With MACE-MPA-0 (machine-learned potential), we obtain for YHfIr2 (Immm) (remark: doubtful) a longitudinal wave velocity of the polycrystalline aggregate of 3.825 km/s, a transverse elastic wave velocity in the polycrystal of 1.484 km/s and an elastic-constant Debye temperature T<sub>D</sub> of 187.6 K.

Calculations on HfMgZn<sub>2</sub> (Fm-3m) with PET-OMat-S (machine-learned potential) yield a longitudinal wave velocity of the polycrystalline aggregate of 4.173 km/s, a transverse elastic wave velocity in the polycrystal of 2.280 km/s and an elastic-constant Debye temperature T<sub>D</sub> of 291.0 K.

Calculations on CoNbPb (F-43m) with PBEsol yield a longitudinal wave velocity of the polycrystalline aggregate of 4.725 km/s, a transverse elastic wave velocity in the polycrystal of 2.447 km/s and an elastic-constant Debye temperature T<sub>D</sub> of 312.1 K.

With r2SCAN, we obtain for half-Heusler BiCoZr a longitudinal wave velocity of the polycrystalline aggregate of 4.710 km/s, a transverse elastic wave velocity in the polycrystal of 2.634 km/s and an elastic-constant Debye temperature T<sub>D</sub> of 323.1 K. Experiment gives it a longitudinal speed of sound of 4.613 km/s (polycrystal, 295 K, ultrasonic speeds of sound), a transverse speed of sound of 2.558 km/s (polycrystal, 295 K, ultrasonic speeds of sound) and a Debye temperature of 314 K (polycrystal, 295 K, from elastic constants, ultrasonic speeds of sound).

Calculations on rock-salt SSr (Fm-3m) with HSE06 yield a longitudinal wave velocity of the polycrystalline aggregate of 5.189 km/s, a transverse elastic wave velocity in the polycrystal of 3.084 km/s and an elastic-constant Debye temperature T<sub>D</sub> of 336.9 K.

With HISS, we obtain for MoNi<sub>8</sub>V (P4/m) a longitudinal wave velocity of the polycrystalline aggregate of 6.259 km/s, a transverse elastic wave velocity in the polycrystal of 3.094 km/s and an elastic-constant Debye temperature T<sub>D</sub> of 467.4 K.

Calculations on inverse perovskite Ba3PbO (Pm-3m) with N12 yield a longitudinal wave velocity of the polycrystalline aggregate of 3.308 km/s, a transverse elastic wave velocity in the polycrystal of 2.019 km/s and an elastic-constant Debye temperature T<sub>D</sub> of 208.0 K.

Calculations on K<sub>2</sub>Rh<sub>2</sub>SSe<sub>3</sub> (Cm) with PBEsol yield a longitudinal wave velocity of the polycrystalline aggregate of 4.442 km/s, a transverse elastic wave velocity in the polycrystal of 2.467 km/s and an elastic-constant Debye temperature T<sub>D</sub> of 292.6 K.

Calculations on CrH<sub>6</sub>Rb<sub>3</sub> (Fm-3m) with SevenNet-0 (machine-learned potential) yield a longitudinal wave velocity of the polycrystalline aggregate of 3.397 km/s, a transverse elastic wave velocity in the polycrystal of 2.036 km/s and an elastic-constant Debye temperature T<sub>D</sub> of 258.3 K.

With PBEsol, we obtain for Mg<sub>5</sub>S<sub>3</sub>SeTe (Imm2) a longitudinal wave velocity of the polycrystalline aggregate of 5.958 km/s, a transverse elastic wave velocity in the polycrystal of 3.553 km/s and an elastic-constant Debye temperature T<sub>D</sub> of 434.0 K.

Calculations on Ni<sub>3</sub>Pd (P4/mmm) with PBEsol yield a longitudinal wave velocity of the polycrystalline aggregate of 5.746 km/s, a transverse elastic wave velocity in the polycrystal of 2.962 km/s and an elastic-constant Debye temperature T<sub>D</sub> of 437.3 K.

With r2SCAN, we obtain for Li<sub>2</sub>LuS<sub>4</sub>Y (I-4m2) a longitudinal wave velocity of the polycrystalline aggregate of 5.240 km/s, a transverse elastic wave velocity in the polycrystal of 3.151 km/s and an elastic-constant Debye temperature T<sub>D</sub> of 382.0 K.

Calculations on AsRhTi (F-43m) with SevenNet-0 (machine-learned potential) yield a longitudinal wave velocity of the polycrystalline aggregate of 5.016 km/s, a transverse elastic wave velocity in the polycrystal of 1.905 km/s and an elastic-constant Debye temperature T<sub>D</sub> of 248.8 K.

Calculations on double perovskite Ba<sub>2</sub>MgMoO<sub>6</sub> with PET-MAD-S 1.6 (machine-learned potential) yield a longitudinal wave velocity of the polycrystalline aggregate of 6.209 km/s, a transverse elastic wave velocity in the polycrystal of 3.640 km/s and an elastic-constant Debye temperature T<sub>D</sub> of 507.7 K.

With PBEsol, we obtain for Mn<sub>6</sub>PdRh<sub>5</sub> (Cmmm) a longitudinal wave velocity of the polycrystalline aggregate of 5.682 km/s, a transverse elastic wave velocity in the polycrystal of 3.024 km/s and an elastic-constant Debye temperature T<sub>D</sub> of 422.0 K.

Calculations on Cd<sub>2</sub>Ge<sub>4</sub>Mn<sub>3</sub>Re<sub>3</sub> (Cmmm) with r2SCAN yield a longitudinal wave velocity of the polycrystalline aggregate of 4.787 km/s, a transverse elastic wave velocity in the polycrystal of 2.584 km/s and an elastic-constant Debye temperature T<sub>D</sub> of 329.7 K.

Calculations on AlAs<sub>4</sub>Ga<sub>3</sub>In<sub>2</sub>Sb<sub>2</sub> (P1) with PET-OMAD-S (machine-learned potential) yield a longitudinal wave velocity of the polycrystalline aggregate of 4.185 km/s, a transverse elastic wave velocity in the polycrystal of 2.319 km/s and an elastic-constant Debye temperature T<sub>D</sub> of 258.5 K.

Calculations on cubic diamond (C) with LDA yield a longitudinal wave velocity of the polycrystalline aggregate of 18.15 km/s, a transverse elastic wave velocity in the polycrystal of 12.24 km/s and an elastic-constant Debye temperature T<sub>D</sub> of 2250 K. Measurements on it find a longitudinal speed of sound of 17.5 km/s (diamond), a transverse speed of sound of 12.3 km/s (diamond, derived from measured elastic constants) and a Debye temperature of 1860 K (diamond, 3-layer polytype, calorimetric, fitted where Cm = half of 3R).

Calculations on CaO<sub>8</sub>SrW<sub>2</sub> (P2) with r2SCAN yield a longitudinal wave velocity of the polycrystalline aggregate of 4.620 km/s, a transverse elastic wave velocity in the polycrystal of 2.429 km/s and an elastic-constant Debye temperature T<sub>D</sub> of 340.1 K.

Calculations on Y2Ni6B (Fm-3m) with MACE-MPA-0 (machine-learned potential) (remark: doubtful: the cell is unstable against strain in DFT) yield a longitudinal wave velocity of the polycrystalline aggregate of 4.821 km/s, a transverse elastic wave velocity in the polycrystal of 2.153 km/s and an elastic-constant Debye temperature T<sub>D</sub> of 303.6 K.

With SevenNet-0 (machine-learned potential), we obtain for BeHg<sub>3</sub>Te<sub>4</sub> (P-43m) a longitudinal wave velocity of the polycrystalline aggregate of 2.635 km/s, a transverse elastic wave velocity in the polycrystal of 1.186 km/s and an elastic-constant Debye temperature T<sub>D</sub> of 124.7 K.

With PBEsol, we obtain for MoCo5Pt6 (Immm) a longitudinal wave velocity of the polycrystalline aggregate of 5.167 km/s, a transverse elastic wave velocity in the polycrystal of 2.857 km/s and an elastic-constant Debye temperature T<sub>D</sub> of 400.6 K.

With r2SCAN, we obtain for Ni<sub>4</sub>SiSn<sub>7</sub>Sr<sub>4</sub> (Cm) a longitudinal wave velocity of the polycrystalline aggregate of 4.223 km/s, a transverse elastic wave velocity in the polycrystal of 2.353 km/s and an elastic-constant Debye temperature T<sub>D</sub> of 272.0 K.

Calculations on AlTaTiW (F-43m) with EAM (force field) yield a longitudinal wave velocity of the polycrystalline aggregate of 4.575 km/s, a transverse elastic wave velocity in the polycrystal of 2.115 km/s and an elastic-constant Debye temperature T<sub>D</sub> of 272.0 K.